Calculated properties

r²SCAN, at 300 K with vibrations predicts that K1 Nb3 O8 in P21/c, no. 14 has a r2SCAN volume at room temperature including vibrational effects of 13.43 A^3/atom. Measurements on K1 Nb3 O8 (Cmcm) find a volume of 14.91 Å³/atom (diffraction). r²SCAN+U, with PBEsol+U's ε∞ gives SrNd3Ni2O8 in Amm2 a highest Γ-point phonon frequency including LO–TO splitting of 738 1/cm. DFT-HSE06 gives Ba1 O3 Zn2 in Cmc21, no. 36 a calculated smallest direct band-gap energy Eg,dir of 3.54 eV, a crystallographic density Dx of 5.82 g/cm3 and a signed distance to the hull of all other phases (positive above) of 9 meV per atom. DFT-r2SCAN predicts that Ce1 Cs2 O3 in Cmc21, no. 36 has a magnetic moment of 0.00 Bohr magnetons per atom. optB86b-vdW gives Ba1 Si1 Zn1 in P63/mmc, no. 194 a crystallographic density Dx of 4.84 g/cm3, a signed distance to the hull of all other phases (positive above) of -17 meV per atom and a total density of states (TDOS) at EF of 0.27 per eV per atom. DFT-r2SCAN predicts that In5 La1 in Immm, no. 71 has a bulk elastic modulus of 51 GPa. DFT-r2SCAN predicts that Pt6 Ta1 Zr1 in P63/mmc, no. 194 has a crystallographic density Dx of 18.80 g/cm3, a signed distance to the hull of all other phases (positive above) of 31 meV per atom, an atomisation energy per atom of 6.88 eV per atom and a total density of states (TDOS) at EF of 0.37 per eV per atom. DFT-r2SCAN predicts that filled beta-Mn-type Mo3Pd2N(110) surface has a specific surface energy of 2.57 J/m^2. DFT-PBEsol predicts that Cu2 Ga1 Hf1(20-23) surface in P63/mmc, no. 194 has a work function of 4.39 eV. DFT-r2SCAN predicts that Pr2SbO2 in I4/mmm has an atomic volume of 22.4 A^3/atom. r²SCAN+rVV10 predicts that Ba2ThS6 in P42/nmc has a modulus of rigidity (G) of 12 GPa and a Young's modulus of 34 GPa. DFT-HSE06 predicts that Ga4 O8 Si1 in C2/m, no. 12 has a magnetic moment of 0.00 Bohr magnetons per atom. DFT-r2SCAN predicts that Heusler Pd2MnGe has a magnetic moment of 1.08 Bohr magnetons per atom. As measured, it has a saturation moment per atom of 0.8 μB (L21, spontaneous magnetisation at 4.2 or 5 K). DFT-r2SCAN gives Cu3Mg2AsO6 in R-3c a bulk elastic modulus of 143 GPa. anisotropic Eliashberg theory in r²SCAN gives B1 N2 Ti4 in Cmcm, no. 63 an anisotropic Eliashberg Tc with the r2SCAN functional (incl. SOC correction, if any) of 0.0 K. r²SCAN+U with independent particles and r²SCAN+U's gap, at 589 nm gives Ca1 Cu1 O7 V2 in P2/c, no. 13 a Δn at 589 nm (for hν < direct Eg) of 0.341 and a refractive index at 589 nm (for photon energies below the direct gap) of 2.29. DFT-r2SCAN predicts that Cu17 Sc2(0001) surface in P63/mmc, no. 194 has a specific surface energy of 1.55 J/m^2. a fit to the RPA's screening (on r²SCAN's bands) gives Be1 Cd3 S4 in I-42m, no. 121 an inverse screening length of 1.26 Å⁻¹. DFT-r2SCAN predicts that MgCd2Se3 in Cc has a crystallographic density Dx of 4.81 g/cm3, a signed distance to the hull of all other phases (positive above) of 3 meV per atom and an atomisation energy per atom of 2.90 eV per atom. optB86b-vdW gives C3 O1 Y8 in R-3m, no. 166 a calculated bandgap of 0.00 eV. DFT-r2SCAN predicts that Ni3 Pd1 Si4 in Pm, no. 6 has a bulk elastic modulus of 176 GPa. Eliashberg theory (on r²SCAN's linear response, with PBEsol's spin-orbit correction) gives Sc6Pt5Ag in Immm an electronic heat capacity coefficient calculated with r2SCAN, after any correction for spin-orbit interaction of 30.34 mJ/(mol K²), an anisotropic Eliashberg Tc with the r2SCAN functional (incl. SOC correction, if any) of 2.7 K, a λ of 0.80, a superconducting critical temperature Tc from the isotropic Eliashberg equations of 2.4 K, a r2SCAN Fermi-surface spread of the superconducting gap Δk, including any spin-orbit correction of 49 % and a clean-limit London penetration depth of 54 nm. Boltzmann equation in the hybrid HSE06 predicts that MgCN2 in R-3m has a HSE06 BTE fraction of phonon thermal conductivity arising from intermode tunneling at room temperature of 1.19 %, a κL anisotropy (max/min) at room temperature from the HSE06 phonon BTE of 1.31, a κL along the lowest-κL direction (HSE06, 300 K) of 19.8 W/m·K, a HSE06-BTE average phonon linewidth normalized by frequency at room temperature of 1.18 % and an average lattice thermal conductivity at room temperature from the Boltzmann transport equation (HSE06) of 21.82 W/m·K. DFT-HSE06 predicts that K2NiF4-type Ba2SnO4 has a calculated smallest direct band-gap energy Eg,dir of 4.72 eV and a calculated Eg (with SOC) of 4.37 eV.